DFT results

We ran r2SCAN on rhombohedral BaNiCu₂ (R3m, rhombohedral) and found that its volume is 20.5 Å³/atom.
We ran PBEsol on BaAu2SiTe3Se (P1) (+0.8% uniaxial strain along [100]) and found that its energy relative to the unstrained cell is 0.148 meV/atom and its uniaxial stress, positive in tension is 0.203 GPa.
When orthorhombic Al₃AsSb₂ (Imm2, orthorhombic) is calculated with r2SCAN, the energy of formation is -0.36 eV/atom.
We ran revTPSS on rhombohedral ScNaTe₂ (R3m, rhombohedral) and found that its calculated smallest direct gap is 1.382 eV.
When tetragonal ordered Ba₀.₅Ca₁.₅La (P4/mmm, tetragonal) is calculated with optB88-vdW, the volume is 40.4 Å³/atom.
We ran PBEsol on BaLuTe2 (P4/mmm) (remark: without LO-TO splitting) and found that its top optical phonon is 176 cm-1.
When orthorhombic SrAl₂TeSe₃ (Aem2, orthorhombic) is calculated with r2SCAN, the mean electron mass is 0.44 m_e.
When orthorhombic GaAlTeS₂ (Cmc2₁, orthorhombic) is calculated with rSCAN (remark: doubtful: it includes the strain energy of another functional's geometry), the energy of mixing from GaAlS3 and GaAlTe3 in the Cmc21 structure is 64.69 meV/atom.
When orthorhombic CdPb₃Te₄ (Pmm2, orthorhombic) (on the lattice of CdHg3Te4) is calculated with r2SCAN, the density of states within about 0.2 eV of the Fermi level is 0.321 states/eV per atom.
We ran PET-OMat-S (machine-learned potential) on monoclinic Ba₂N₂Cl (C2/c, monoclinic) and found that its shear modulus (Hill average) is 19.79 GPa, its Young's modulus (Hill average) is 49.65 GPa, its Poisson's ratio (Hill average) is 0.255, its longitudinal speed of sound in a polycrystal is 3.627 km/s, its transverse speed of sound in a polycrystal is 2.081 km/s and its elastic Debye temperature is 236.7 K.
When tetragonal Ga₂At₃ (I4₁/amd, tetragonal) (+1.5% biaxial strain in the (110) plane) is calculated with r2SCAN, the lattice constant a is 6.693 Å, the lattice constant c is 17.18 Å, the density is 6.645 g/cm³, the mean distance to the nearest neighbour is 3.372 Å, the shortest distance from At to its first shell of neighbours is 3.347 Å and the strain normal to the (110) plane is -1.417 %.
We ran HSE06 on orthorhombic ordered Al₀.₅Ga₀.₅N (Pmc2₁, orthorhombic) and found that its calculated smallest direct gap is 4.387 eV.
When tetragonal Zr₂PdSb₃ (P4̄m2, tetragonal) (-1.5% biaxial strain in the (001) plane) is calculated with PET-OMat-S (machine-learned potential), the lowest optical phonon at the zone centre (negative if imaginary) is 73.38 cm⁻¹.
We ran PBEsol on tetragonal Ni₂B (I4/mcm, tetragonal) (+1.2% uniaxial strain along [001]) and found that its volume is 8.5 Å³/atom. When unstrained Ni2B (I4/mcm) is measured, the volume is 8.82 Å³/atom (diffraction).
When monoclinic Na₂SiN₂ (C2/m, monoclinic) (on the lattice of Na2CN2) is calculated with r2SCAN, the mean distance to the nearest neighbour is 1.814 Å and the mean distance from the Si site to its 2 nearest neighbours is 1.569 Å.
When monoclinic Ca₃AlGa₂Si₂NbO₁₄ (C2, monoclinic) is calculated with r2SCAN, the static permittivity is 20.2.